compound & space group & case & observed & theory & remark & result \\
\hline
orthorhombic CsRbLi2Zn2O4 & C222, No. 21 & - & - & DFT (PBEsol) & - & static k value 15.2 \\
Rh2PtNiAl4 & R-3m & - & - & BEEF-vdW & - & electronic DOS in a window of about ±0.2 eV centered on the Fermi energy 0.587 states/eV per atom \\
orthorhombic Ti3Te & Cmcm, No. 63 & - & - & DFT (PBEsol) & - & heat of formation -0.37 eV/atom \\
stannite-type CuMn2InSe4 & - & -2.25% biaxial strain parallel to (001) & - & B3LYP & - & wavenumber of the lowest-lying optical phonon at the Brillouin zone centre (negative if imaginary) 63.09 cm^-1 \\
δ-AuSn & - & [0001] axis strained uniaxially by -1% & - & rev-vdW-DF2 & - & electronic DOS in a window of about ±0.2 eV centered on the Fermi energy 0.342 states/eV per atom; ⟨v_F⟩ 11.29 10⁵ m/s; total energy per atom referenced to zero strain 0.815 meV/atom; tension-positive uniaxial stress -1.193 GPa \\
TiAuIn2 & P4/mmm & -2.4% uniaxial strain along [001] & - & r2SCAN meta-GGA & - & volume 19.0 Å3/atom \\
trigonal Sc3Zn2Ga & P-3m1, No. 164 & (0001) plane strained biaxially by +1.6%, remaining dimensions unchanged & - & HSEsol+SOC & - & computed band gap E_g 0.00 eV \\
tetragonal Ag2CdO4 & I41/a, No. 88 & - & - & DFT (PBEsol) & doubtful & static k value 14.6 \\
SnGe6Si & I-4 & +3% biaxial strain in the (001) plane & - & r2SCAN meta-GGA & - & perpendicular strain ε_⊥ along the (001) normal -2.217 % \\
KSc2FeO6 & R-3 & - & - & DFT (PBEsol) & doubtful & computed band gap E_g 0.79 eV \\
trigonal CaMn2Bi2 & P-3m1, No. 164 & - & a = 4.629, c = 7.628 Å (trigonal La2O3-type, single crystal, 296 K, single-crystal XRD) & r2SCAN meta-GGA & not the ground state & length of lattice vector a 4.674 angstrom; c-axis lattice parameter 7.666 angstrom; volumetric mass density 6.503 g/cm3; mean nearest-neighbour distance 2.958 angstrom \\
cubic ordered ZrGe0.25Sn0.75 & P-43m, No. 215 & - & - & PBEsol+SOC & - & electronic DOS in a window of about ±0.2 eV centered on the Fermi energy 0.494 states/eV per atom \\